PBEsol gives Mg₅Y (Cmmm, #65) a volume per atom of 24 A^3/atom. HISS+SOC predicts that Ta₄Ge₃Sn (Pm, #6) has a volume per atom of 19 A^3/atom. r2SCAN gives Ta₅W (C2/m, #12) a volume per atom of 18 A^3/atom. MACE-MPA-0 (machine-learned potential) predicts that Sc₃Ir₂Ni (Cmmm, #65) has a volume per atom of 17 A^3/atom. r2SCAN gives RbCsAg4P2 (I-4m2) a volume per atom of 32 A^3/atom. PBEsol gives Ti2PtPdGa2 (P-6m2) (at 4 GPa) a volume per atom of 15 A^3/atom. PBEsol predicts that Ga₅C₃N (P6₃mc, #186) has a volume per atom of 12 A^3/atom. MS1 predicts that Mg₃Ga (Pm3̄m, #221) has a volume per atom of 21 A^3/atom. HSEsol predicts that Sn5GeSi4C2 (Cm) (-1% biaxial strain in the (001) plane) has a volume per atom of 21 A^3/atom. PET-OMat-S+D3(BJ) (machine-learned potential) gives germanium ditelluride (Fdd2, #43) ((001) in-plane biaxial strain of -1.5%) a volume per atom of 34 A^3/atom. Tersoff (force field) predicts that Si₃C (R3m, #160) has a volume per atom of 14 A^3/atom. B1WC gives PbSc2SnO6 (R3) a volume per atom of 13 A^3/atom. HSE12s gives CaCdCu4O6 (Pmm2) (+1.5% biaxial strain in the (100) plane) a volume per atom of 12 A^3/atom. MACE-MPA-0 (machine-learned potential) predicts that Ti₃Nb₂Zn (Cmmm, #65) (remark: doubtful: it relaxed to a cell whose proportions differ from the given one's by over 8%) has a volume per atom of 17 A^3/atom. BEEF-vdW gives Zr₂PtSe₃STe₂ (Cm, #8) a volume per atom of 28 A^3/atom. PBEsol predicts that YAgAl (P-6m2) has a volume per atom of 21 A^3/atom. HSE06 gives Ni₂AuCd (P4/mmm, #123) (uniaxial [100] strain of -0.5%) a volume per atom of 14 A^3/atom. PBEsol predicts that Rb₂NbSeCl₅ (I4mm, #107) has a volume per atom of 28 A^3/atom. r²SCAN+D3(BJ) predicts that AgAuAl₂O₄ (P6̄m2, #187) has a volume per atom of 11 A^3/atom. PET-MAD-S 1.6 (machine-learned potential) gives CaMgTl2BrCl5 (P1) (at 3 GPa) a volume per atom of 25 A^3/atom. vdW-DF3-opt2 gives Ir₄PdAuZn₆ (I4/mmm, #139) (uniaxial [001] strain of +2%) a volume per atom of 14 A^3/atom. PBEsol predicts that CaLa₂Ga (P4mm, #99) has a volume per atom of 30 A^3/atom. As measured, Ce2O2Te (I4/mmm) has a volume of 21.38 Å³/atom (diffraction). LDA+U predicts that cerium oxytelluride (P3̄m1, #164) has a volume per atom of 21 A^3/atom. r2SCAN predicts that InAl₅AsSb₅ (P3m1, #156) has a volume per atom of 29 A^3/atom. r²SCAN+D3(BJ) gives InGa₅P₃Sb₃ (P3m1, #156) ((112̄0) in-plane biaxial strain of -1%) a volume per atom of 25 A^3/atom. r2SCAN predicts that ZrNb₂Pd₃Zn₆ (Imm2, #44) has a volume per atom of 15 A^3/atom. PBEsol predicts that Au3InSnBi (R3) has a volume per atom of 23 A^3/atom. AM05 gives TiAgAl (Immm, #71) a volume per atom of 16 A^3/atom. HISS+SOC gives MgIr₃ (Imm2, #44) a volume per atom of 14 A^3/atom. r2SCAN gives CaCuGaAl₂ (I4mm, #107) a volume per atom of 18 A^3/atom. r²SCAN+SOC gives Ge9Si (I-4) a volume per atom of 23 A^3/atom. r²SCAN+SOC gives InGa₃P₃Sb (R3m, #160) ((0001) in-plane biaxial strain of +0.5%) a volume per atom of 24 A^3/atom.